First-principles data

- KFe2P2 (space group #139): r²SCAN mass density 3.61 g cm⁻³, E_coh per atom 3.88 eV atom⁻¹, electronic DOS g(E_F) 0.442 per eV per atom
- SrOs2Al2B (space group #123): r²SCAN net spin moment 0.00 Bohr magnetons per atom
- Li2CoCl4 (space group #227): r2SCAN+U enthalpy of formation -1.62 eV atom⁻¹
- LuHfTaB6 (space group #187): r²SCAN modulus of rigidity (G) 243.1 GPa, E 552 GPa
- BaLaAlHfO6 (space group F-43m): r²SCAN enthalpy of formation -3.54 eV atom⁻¹
- TlLuO2 (space group #166): HSE06 theoretical energy gap 1.93 eV
- Sr2FeOsO6 (space group #83): r2SCAN+U maximum atomic magnetic moment μ_max 3.90 μ_B, saturation magnetization 0.00 T, energy of the lowest non-ferromagnetic order relative to the ferromagnetic state -198 meV per magnetic atom
- PbHgO2 (space group #166): r2SCAN+rVV10 theoretical energy gap 1.29 eV
- (H2S)(Br2) (space group #44): r2SCAN+rVV10 enthalpy of formation -0.14 eV atom⁻¹
- BaLu2ThO6 (space group #31): HSE06 mean atomic volume 15.1 Å³ per atom
- Eu2MgH6 (space group #164): r²SCAN mass density 5.44 g cm⁻³, decomposition energy (negative if stable) 7 meV per atom, E_coh per atom 2.78 eV atom⁻¹
- CsMgSb (space group P63/mmc): HSE06 theoretical energy gap 1.46 eV
- CrO(AsO4) (space group #9), element: Li: r2SCAN+U average Li insertion potential 3.44 V, Li intercalation capacity 125 mAh/g
- KAl(SO4)2 (space group #164): HSE06 mean atomic volume 14.1 Å³ per atom [observed: KAl(SO4)2 (P321): volume 12.72 Å³/atom (diffraction)]
- MnNbCl6 (space group R-3): r2SCAN+U+rVV10 enthalpy of formation -1.50 eV atom⁻¹
- ZrRh (space group #62): r²SCAN mean atomic volume 18.1 Å³ per atom [observed: volume 19.66 Å³/atom (diffraction)]